thortveitite-type Sc2Ge2O7 (C2/m) was studied in rigid-ion Morse (force field), where its V/N equals 12.6 Å3/atom. Within DFT-PBEsol, Ba₂SrIn₂P₄ (barium strontium indium phosphide) (C2/m) is found to have a bulk modulus of 45 GPa. Within MACE-MPA-0 (machine-learned potential), In₄BiSb₃ (indium bismuth antimonide) (P-43m) (+2.4% uniaxial strain along [001]) is found to have a softest optical mode frequency at q = 0 (negative if unstable) of 37.23 cm-1. 1T-niobium ditelluride (+0.75% uniaxial strain along [11-20]) was studied in optB86b-vdW, where its computed energy gap equals 0.00 eV. When unstrained NbTe2 (C2/m) is measured, the band gap is 0 eV (a metal, no gap). Within DFT-HSE06, Zn₃Hg₂S₂Se₃ (R3m) is found to have a formation energy per atom of -0.62 eV per atom. the Sr-Mg-Ag compound Sr₃MgAg₂ (P4/mmm) was studied in DFT-r2SCAN, where its product of resistivity and electron mean free path along the c direction equals 14.85 10⁻¹⁶ Ω m². Within MACE-MPA-0 (machine-learned potential), Sr₂TlTaO₆ (strontium thallium tantalum oxide) (C2/m) is found to have a bulk modulus of 127 GPa. Ti₄CN₃ (Cmmm) was studied in DFT-HSE06, where its V/N equals 9.5 Å3/atom. Within DFT-r2SCAN, lithium orthotantalate (I-42m) (on the lattice of Li3VO4) is found to have a computed energy gap of 6.34 eV. Measurements on unstrained Li3TaO4 (alloy, Fm-3m) find a band gap of 4.65 eV. Within DFT-HSE06, CuKCs₄O₂Te (P4/mmm) (on the lattice of Cs4KCuO2Se) is found to have a computed energy gap of 2.07 eV. Be2Mg2Se3Te (R3m) was studied in N12, where its C44 equals -14.88 GPa. ZrSi₂C₃ (Pmm2) was studied in DFT-HSE06, where its computed lowest direct bandgap equals 1.612 eV. ScY2AlN4 (I-4) was studied in DFT-HSE06, where its computed lowest direct bandgap equals 3.341 eV. Within r2SCAN+D3(BJ), ordered MoS₁.₂Se₀.₈ (Cm) is found to have a lattice parameter a of 12.79 Å, a b lattice parameter of 3.224 Å, a unit-cell edge length c of 14.45 Å, a density of 5.769 g/cm3, a mean nearest-neighbour (NN) spacing of 2.429 Å and a β (conventional cell) of 107.4 deg. Ti₅Te (titanium telluride) (Cmmm) was studied in SG4, where its computed energy gap equals 0.00 eV. Y₃PtAl₃Si₂ (yttrium platinum aluminum silicide) (P-62m) was studied in SG4, where its C33 equals 208.4 GPa, its C44 equals 103.1 GPa, its Poisson's ratio (Hill) equals 0.224, its longitudinal wave velocity of the polycrystalline aggregate equals 5.917 km/s, its transverse wave speed cT in a polycrystalline solid equals 3.527 km/s and its Debye temperature from elastic constants equals 436.5 K. carbonyl sulfide (R3m) was studied in HSE06+D3, where its computed energy gap equals 6.18 eV. Within DFT-PBEsol, Ga₄P₂AsSb (P3m1) (-1% uniaxial strain along [1-100]) is found to have a V/N of 22.6 Å3/atom. Within DFT-HSE06, Mg₃Y₃AuSi₂ (magnesium yttrium gold silicide) (P-62m) (remark: doubtful: it includes the strain energy of another functional's geometry) is found to have a formation energy per atom of -0.77 eV per atom. Within DFT-r2SCAN, cesium hexachlorogermanate (Fm-3m) is found to have a density of 3.309 g/cm3, a mean nearest-neighbour (NN) spacing of 2.617 Å, a lattice parameter a of 10.34 Å and a mean Cs–neighbor distance (12 nearest neighbors) of 3.666 Å. In the lab, it shows a density of 3.45 g/cm³ ((NH4)2PtCl6 type, single crystal) and a = 10.21 Å. NaTaF6 (Fm-3m) was studied in DFT-HSE06 (remark: doubtful: two programs disagree under PBEsol), where its avg. NN distance at the Na site (6 neighbors) equals 2.300 Å. Within rVV10, FePt3 (P4/mmm) is found to have a formation energy per atom of -0.17 eV per atom. As measured, FePt3 (Pm-3m) has a formation enthalpy of -82.6 kJ/mol, or -0.214 eV per atom (give or take 0.024). Sn₃S₂Se₄ (P3m1) (-1% uniaxial strain along [0001]) was studied in DD-RSH-CAM, where its computed energy gap equals 1.48 eV. low-pressure magnesium boron nitride (-0.5% biaxial strain in the (11-20) plane) was studied in PET-OMat-S (machine-learned potential), where its V/N equals 12.6 Å3/atom. As measured, unstrained Mg3BN3 (P63/mmc) has a volume of 12.46 Å³/atom (diffraction). Pb₂Sn₂HgSe₅ (lead tin mercury selenide) (Cm) (on the lattice of Pb2Sn2HgS5) was studied in PET-MAD-S 1.6 (machine-learned potential), where its softest optical mode frequency at q = 0 (negative if unstable) equals 27.58 cm-1. Ta2SiGe3 (P3m1) was studied in DFT-PBEsol, where its formation energy per atom equals 0.75 eV per atom. B₄PAs₂Sb (Pmm2) (+1% biaxial strain in the (100) plane) was studied in DFT-r2SCAN, where its longest P bond length in the first coordination shell equals 2.032 Å and its strain along the (100) plane normal equals -0.254 %. Within DFT-HSE06, Pt₅SiP (P4/mmm) is found to have a V/N of 14.8 Å3/atom. Within r2SCAN+D3(BJ), beta-mercuric iodide (remark: without LO-TO splitting) is found to have a highest optical phonon frequency at Γ of 198 cm-1. In the lab, HgI2 (red, P42/nmc) shows a highest zone-centre phonon of 144 cm⁻¹ (single crystal, B1g mode; some weaker modes not observed, Raman). Within r2SCAN+SOC, the Hf-Ti-In compound HfTiIn (P4/nmm) is found to have a formation energy per atom of -0.02 eV per atom. Within DFT-PBEsol, B2 ZnSc is found to have a density of states N(E) averaged over approximately EF ± 0.2 eV of 0.961 states/eV per atom, a mean Fermi velocity ⟨vF⟩ of 3.355 10⁵ m/s, a Voigt–Reuss–Hill shear modulus of 47.72 GPa, a polycrystalline Young's modulus (Hill) of 120.2 GPa, a C11 of 117.1 GPa and a C12 of 66.53 GPa. ScAlTe₃ (scandium aluminum telluride) (P2₁/m) was studied in DFT (LDA) (remark: doubtful), where its hole eff. mass (directional harmonic avg.) equals 0.462 m_0.